First-principles data

Task: estimate the DFT-PBE result for a neutral S vacancy (next to 6 Mg) in Mg4ZnS5 [C2/m, #12] (30-atom supercell).
Answer: average outward movement of the atoms coordinating the defect site -0.061 Å and maximum displacement of a host atom from its unrelaxed position 0.069 Å

Task: estimate the PW91 result for a neutral interstitial O atom in Al2NP [P3m1, #156] (36-atom supercell, -2% in-plane biaxial strain, (0001)-oriented in the ordered crystal's frame, pure-element reservoirs) (remark: doubtful: it includes the strain energy of another functional's geometry).
Answer: energy of formation -1.50 eV

Q: What does MACE-MPA-0 (machine-learned potential) give for SbGaSe2S [Pm] (remark: doubtful: it includes the strain energy of another functional's geometry)?
A: The E_f is -0.35 eV/atom.

Q: What does HSE06@PBE give for the orthorhombic cesium lead bromide (010) surface (4.5 Å thick layer)?
A: The EA is 2.26 eV.

Q: What does DFT-PBE give for Hg5Se2Te3 [C2, #5]?
A: The lowest optical-branch frequency at the BZ center (negative for an imaginary mode) is 20.70 cm-1.

In experiments on PbI2 (P63mc), the optical gap is 2.58 eV (nanostructure, 3 layers, 3 nm, 4 K, exciton photoluminescence peak wavelength).
Q: What does HSE06@PBE give for a two-dimensional structure of 6R-lead iodide (2 ML)?
A: The calculated smallest direct gap is 3.127 eV.

Task: estimate the r2SCAN+rVV10 result for a two-dimensional structure of 3R-MoSSe [R3m, #160] (5 ML) (remark: doubtful).
Answer: work function 6.07 eV

Task: estimate the r2SCAN+rVV10 result for a two-dimensional structure of boron nitride [P-6m2, #187] (1 ML).
Answer: ionisation energy 6.04 eV

Experimentally, CaSe (Fm-3m) has a formation enthalpy of -88 kcal/mol (298 K).
Q: What does DFT-PBE give for rock-salt CaSe [Fm-3m]?
A: The E_f is -2.03 eV/atom.

Q: What does DFT-PBEsol give for In4N3Cl3 [Cm]?
A: The atomic volume is 20.6 Å³/atom.

Q: What does PET-OMat-S (machine-learned potential) give for P substituting for S in 3R-Ta2CS2 [R-3m] (1 in 14) (remark: doubtful: it includes the strain energy of another functional's geometry)?
A: The substitution energy is 1.54 eV.

Experiment gives TaSi2 (P6222) a work function of 4.71 eV (298 K).
Task: estimate the DFT-PBE result for the tantalum disilicide (001) surface [Fddd, #70] (8.7 Å thick layer).
Answer: work function 4.33 eV

Task: estimate the DFT-PBEsol result for the (001) surface of Ti2GeSi3 [P2/c] (6.4 Å film).
Answer: DOS within ~0.2 eV of EF 0.805 states/eV per atom

Task: estimate the DFT (LDA) result for a sheet of HfSSe [P-3m1] (3 layers) (remark: doubtful).
Answer: ionisation energy 5.75 eV

Q: What does rSCAN give for SrPbZrTiO6 [Pmm2, #25] (remark: doubtful: it includes the strain energy of another functional's geometry)?
A: The E_f is -3.11 eV/atom.

Task: estimate the DFT-PBE result for the CoFe (100) surface [Cmmm, #65] (7.1 Å thick layer).
Answer: ⟨dNN⟩ 2.399 Å, distance between the top and bottom atomic planes of the slab 5.575 Å and smallest interatomic separation 2.375 Å

Task: estimate the DFT-PBE result for the Hf2ZrC3 (001) surface [Immm, #71] (14.6 Å thick layer).
Answer: DOS within ~0.2 eV of EF 0.297 states/eV per atom

Q: What does DFT (r2SCAN) give for CsBaI3 [Pnma, #62]?
A: The calculated band gap is 4.18 eV.

Q: What does DFT-PBE give for the CsTlClI (110) surface [P4mm, #99] (10.5 Å thick layer)?
A: The ionisation energy is 5.03 eV.

Task: estimate the DFT-PBEsol result for the Nb2CO2Se (100) surface [P2_1, #4] (10.9 Å thick layer).
Answer: EA 5.85 eV

Q: What does DFT-PBEsol give for the HZO (100) surface [Pmmn, #59] (5.4 Å thick layer)?
A: The calculated band gap is 2.53 eV.

Experimentally, AlN (wurtzite, P63mc) has a bulk modulus of 210 GPa (300 K).
Task: estimate the PET-OMat-S+D3(BJ) (machine-learned potential) result for AlN [F-43m].
Answer: bulk modulus B 198 GPa

Q: What does DFT (LDA) give for Ta3CN2 [R32, #155]?
A: The E_f is -1.36 eV/atom.

Task: estimate the PBE0 result for F at the O position (site 5 of 8) in NbVMoO8 [Cm, #8] (6.25% F-doped).
Answer: calculated energy separation between the highest filled and lowest empty states 2.758 eV, cell spin magnetic moment 1 μB and largest atomic spin magnetic moment 0.670 μB